First-principles data

| Compound | Symmetry | Case | Theory | Calculated largest gap near E_F [eV] | Calculated E_LUMO − E_HOMO [eV] | expt. |
|---|---|---|---|---|---|---|
| WMo3S5Se3 | Pm | neutral Se vacancy (next to 2 Mo and 1 W), 24-atom cell | PBEsol | 0.312 | 0.312 | - |
| trigonal ordered InTe0.5Se0.25S0.25 | P3m1 | neutral point defect S_Se, 32 atoms per supercell | HSE06@PBE | 0.441 | 0.441 | - |
| Sc3InN4 | P2/c | Hg substituting for In, 1 in 4 | PBEsol | 0.863 | 0.000 | - |
| tetragonal BAlN2 | P-4m2 | point defect O_N, with 12.5% oxygen and -1% equibiaxial strain parallel to (001) in the ordered crystal's frame | PBEsol | 1.726 | 0.000 | - |
| cubic ordered Zn0.25Cd0.75Se | P-43m | neutral point defect v_Se, 32 atoms per supercell | HSE06@PBE | 2.157 | 2.157 | - |
| GaN | Cmc21 | under -1.5% of biaxial strain in the (11-20) plane | revTPSS | 1.884 | 1.884 | unstrained GaN (wurtzite, P63mc): band gap = 3.4 eV (optical) |
| SnSb2Te4 | - | 2D sheet | HSE06@PBE | 0.875 | 0.875 | - |
| monoclinic aluminum selenide (Al2Se3) | Cc | neutral point defect v_Se (site 3 of 3), 30 atoms per supercell | HSE06@PBE | 2.938 | 2.938 | undoped Al2Se3 (Cc): band gap = 3.1 eV |